MoCl2 (Cmce): calculated and measured properties

Formation energy. Calculations give -0.84 eV/atom with r²SCAN+U+rVV10. Measurements give -285.8 kJ/mol, or -0.9874 eV/atom (formation enthalpy, 298.15 K).

Volume. Calculations give 24.64 Å³/atom with r²SCAN+U+rVV10. In the lab it is 24.79 Å³/atom (diffraction).

Density. Calculations give 3.75 g/cm³ with r²SCAN+U+rVV10. Experiment gives 3.714 g/cm³ (298 K), 3.71 g/cm³ (298 K) and 3.718 g/cm³.